DFT results

According to PET-OMat-S+D3(BJ) (machine-learned potential), monoclinic In2Ga2AsPSb2 in Pm (remark: without LO-TO splitting) has an ω_max(Γ) of 308 cm⁻¹. At the PBE+D3(BJ) level, monoclinic PdNiTe4 in P2/m (biaxial ε∥ = -1.5%, (001) plane) shows a DOS within ~0.2 eV of EF of 0.479 states/eV per atom, a strain energy of 3.636 meV per atom and a mean biaxial stress (tension positive) of -1.734 GPa. At the GGA-PBEsol level, monoclinic Ca2FeSbO6 in P2_1/m (4.5 GPa) (remark: not the ground state) shows a DOS within ~0.4 eV of EF of 0.187 states/eV per atom, a degree of spin polarisation around EF of -47.99 % and a highest spin moment of any atom of 3.541 μB. According to r²SCAN, monoclinic NiPdSi2 in P2_1 (+4.5% (100) biaxial strain, out-of-plane dimension fixed) has a DOS within ~0.2 eV of EF of 0.265 states/eV per atom, a strain energy of 43.29 meV per atom and a mean biaxial stress (tension positive) of 9.428 GPa. According to GGA-PBEsol, trigonal Co2NiSi6 in P-3m1 (8 GPa) has a volume of 12.1 A^3/atom. According to WC, trigonal Nb2CN in P3m1 (remark: doubtful: it includes the strain energy of another functional's geometry) has an E_f of -0.41 eV/atom. According to HSE06+D3(BJ), orthorhombic Ga2AlP2Sb in Imm2 has a computed VBM–CBM gap of 1.46 eV. At the GGA-PBEsol level, rhombohedral ScInN2 in R-3m (biaxial ε∥ = -1.6%, (0001) plane) shows a frequency of the lowest Γ-point optical mode (negative values denote imaginary frequencies) of 138.2 cm⁻¹ and a mean high-frequency relative permittivity of 8.960. According to GGA-PBE, Ruddlesden-Popper Sr2SnO4 in I4/mmm has a volume of 15.7 A^3/atom. According to PBE+D3(BJ), Sb2Sc2Se3Te3 in Pm has a computed VBM–CBM gap of 0.20 eV. According to SevenNet-l3i5 (machine-learned potential), orthorhombic SnWO5 in Pmn2_1 has a volume of 14.6 A^3/atom. According to PBE+U, monoclinic Na3LiV8O16 in Pm has an E_f of -2.46 eV/atom. At the GGA-PBEsol level, tetragonal Ti4CN3 in P4/mmm (+2% [001] uniaxial strain) shows a DOS within ~0.2 eV of EF of 0.402 states/eV per atom. At the LDA level, hexagonal SiC (silicon carbide) in P-6m2 (+3.6% (0001) biaxial strain, out-of-plane dimension fixed) (remark: without LO-TO splitting) shows an ω_max(Γ) of 899 cm⁻¹. When unstrained SiC (3-layer polytype, F-43m) is measured, the highest zone-centre phonon is 795 cm⁻¹ (Raman). At the GGA-PBEsol level, monoclinic Ta5Nb5Ge6 in Cm (+1.2% shear deformation between [010] and [100]) shows an average nearest-neighbor distance ⟨dNN⟩ of 2.618 Å, a shortest center-to-vertex distance in the Ge coordination polyhedron of 2.542 Å and a longest Ge–neighbour distance in the first coordination sphere of 2.994 Å. At the LDA level, tetragonal TiWO5 in I4mm shows a length of lattice vector a of 5.103 Å, a lattice parameter c of 9.187 Å, a D_calc of 4.328 g cm⁻³ and an average nearest-neighbor distance ⟨dNN⟩ of 1.840 Å.